First-principles data

According to PBEsol, ordered Si0.5Ge0.25Sn0.25 (space group R3m, #160) (at a pressure of 8 GPa) has a density of states within about 0.2 eV of the Fermi level of 0.127 states/eV per atom.
According to GFN1-xTB (tight binding), In2GaP3 (space group P3m1, #156) (biaxially strained by -0.75% in the (0001) plane) has a volume of 24.6 Å³/atom.
In the lab, unstrained ZnSe (P63mc) shows a volume of 22.39 Å³/atom (diffraction). At the Stillinger-Weber (force field) level, wurtzite ZnSe (space group P63mc, #186) (biaxially strained by +2% in the (11-20) plane) shows a volume of 23.3 Å³/atom.
At the LDA level, VTaNbC3 (space group P-3m1, #164) shows a formation energy of -0.59 eV/atom.